- EuYPt (space group Pnma): PBE+U largest spin moment on one atom 6.780 μB
- La2TiVS6 (space group Fm-3m): SevenNet-l3i5 (machine-learned potential) volume 20.6 Å³ per atom
- MnCo6Pt (space group P4/mmm), -0.75% biaxial strain in the (100) plane: PBE+rVV10L density of states within about 0.2 eV of the Fermi level 1.559 states/eV per atom, spin polarisation near the Fermi level -20.97 %, largest spin moment on one atom 1.512 μB
- GeSi5C6 (space group P3m1): LDA density 3.774 g/cm³, mean distance to the nearest neighbour 1.885 Å, lattice constant a 3.089 Å, lattice constant c 15.18 Å, mean distance from the Ge site to its 4 nearest neighbours 1.930 Å
- In2AlGaSb3As (space group Cm): r2SCAN volume 30.3 Å³ per atom
- Cs2Pt3S2Se2 (space group Fmm2), -3% uniaxial strain along [100]: PBEsol (remark: without LO-TO splitting) top optical phonon 348 cm⁻¹
- Nowotny–Juza LiCdP: PBEsol lowest optical phonon at the zone centre (negative if imaginary) 211.8 cm⁻¹, birefringence (extraordinary less ordinary index) 0.000
- ThOs2B2 (space group Fddd), +1.5% biaxial strain in the (010) plane: r2SCAN+SOC density of states within about 0.2 eV of the Fermi level 0.289 states/eV per atom
- LaYTa2O8 (space group C2): PBEsol mean electron mass 1.33 electron masses
- WCr3N4 (space group P-6m2), -1.6% biaxial strain in the (11-20) plane: SevenNet-0 (machine-learned potential) energy relative to the unstrained cell 6.312 meV/atom, mean in-plane stress, positive in tension -6.642 GPa
- HfZrSn2Se8, two-dimensional crystal, +3% biaxial strain in its plane: PBEsol mean distance to the nearest neighbour 2.698 Å, height between the outermost atoms 3.091 Å, shortest distance from Se to its first shell of neighbours 2.677 Å, longest distance from Se to its first shell of neighbours 2.815 Å
- SnPbSeTe, sheet: PBEsol (remark: doubtful) ionization potential 4.37 eV
- LaCrGe3 (space group P63/mmc), -1.5% uniaxial strain along [11-20]: r2SCAN net moment 0.37 μB per atom [lab value: unstrained LaCrGe3 (hexagonal, P63/mmc): saturation moment per atom = 0.25 μB]
- ordered HgSe0.2Te0.8 (space group I4/mmm): revTPSS density of states within about 0.2 eV of the Fermi level 0.569 states/eV per atom
- ZnCdAsCl (space group P-6m2): PW91 energy of formation -0.30 eV per atom
- SnSi2 (space group I-4m2), -1.5% biaxial strain in the (001) plane: PBEsol lattice constant a 4.039 Å, lattice constant c 17.66 Å, density 4.032 g/cm³, mean distance to the nearest neighbour 2.472 Å, shortest distance from Sn to its first shell of neighbours 2.549 Å, longest distance from Sn to its first shell of neighbours 2.560 Å
- A15 V3Pb (space group Pm-3n), -1.6% uniaxial strain along [111]: PBE volume 15.8 Å³ per atom [lab value: unstrained V3Pb (Pm-3n): volume = 15.04 Å³/atom (diffraction)]
- Li6CS (space group P-6m2), -1.5% biaxial strain in the (0001) plane: PBEsol calculated band gap 0.00 eV
- SnMoS4 (space group P-6m2), +3% uniaxial strain along [0001]: PBE+D3(BJ) lattice constant a 3.364 Å, lattice constant c 12.24 Å, density 4.748 g/cm³, mean distance to the nearest neighbour 2.501 Å, shortest distance from Mo to its first shell of neighbours 2.456 Å, longest distance from Mo to its first shell of neighbours 2.456 Å
- LuAuGe (space group P63mc): PBE lattice constant a 4.448 Å, lattice constant c 7.170 Å, density 12.02 g/cm³, mean distance to the nearest neighbour 2.751 Å, shortest distance from Au to its first shell of neighbours 2.654 Å, longest distance from Au to its first shell of neighbours 2.946 Å [lab value: a = 4.377, c = 7.117 Å (single crystal, 295 K, single-crystal X-ray diffraction)]
- Hf3NbO8 (space group Pmm2): SevenNet-l3i5 (machine-learned potential) lowest optical phonon at the zone centre (negative if imaginary) 50.62 cm⁻¹
- GeSi2O6 (space group C2), +3% uniaxial strain along [100], other dimensions held: PBE lowest optical phonon at the zone centre (negative if imaginary) 104.5 cm⁻¹
- Tl3ClBr2 (space group P-6m2): rSCAN hole mass (harmonic mean over directions) 0.441 m_e
- CsYCdSe3 (space group Cmcm), +2% biaxial strain in the (010) plane: AM05 calculated band gap 2.24 eV [lab value: CsYCdSe3 (Cmcm): optical gap = 2.54 eV (for light along the 11.1 Å axis, at an unstated temperature, by optical absorption, on a single crystal)]
- hexagonal indium mononitride, +0.8% uniaxial strain along [0001]: PBEsol volume 15.5 Å³ per atom [lab value: unstrained InN (P63mc): volume = 15.39 Å³/atom (diffraction)]
- CdBeSeTe (space group Pmm2): PET-OMat-S+D3(BJ) (machine-learned potential) energy of formation -0.41 eV per atom
- NaAu3S2 (space group Fd-3m): MACE-MPA-0 (machine-learned potential) volume 20.9 Å³ per atom
- AgGaSeTe (space group Fmmm), on the lattice of InGaSeTe: PBE (remark: doubtful) density of states within about 0.2 eV of the Fermi level 0.030 states/eV per atom
- HfZr2NbN4 (space group R3m), +1.5% uniaxial strain along [0001], other dimensions held: r2SCAN calculated band gap 0.00 eV
- ordered AlP0.75As0.25 (space group Amm2): PBE lowest optical phonon at the zone centre (negative if imaginary) 86.92 cm⁻¹, mean electronic relative permittivity 8.461, long-wavelength refractive index (mean over directions) 2.909
- wurtzite GaN (space group P63mc), +0.5% biaxial strain in the (0001) plane: PBEsol energy relative to the unstrained cell 0.703 meV/atom, mean in-plane stress, positive in tension 2.107 GPa
- AuAg9In2 (space group Cmmm), +1.6% uniaxial strain along [100], other dimensions held: PET-MAD-S 1.6 (machine-learned potential) energy relative to the unstrained cell 1.630 meV/atom, uniaxial stress, positive in tension 1.746 GPa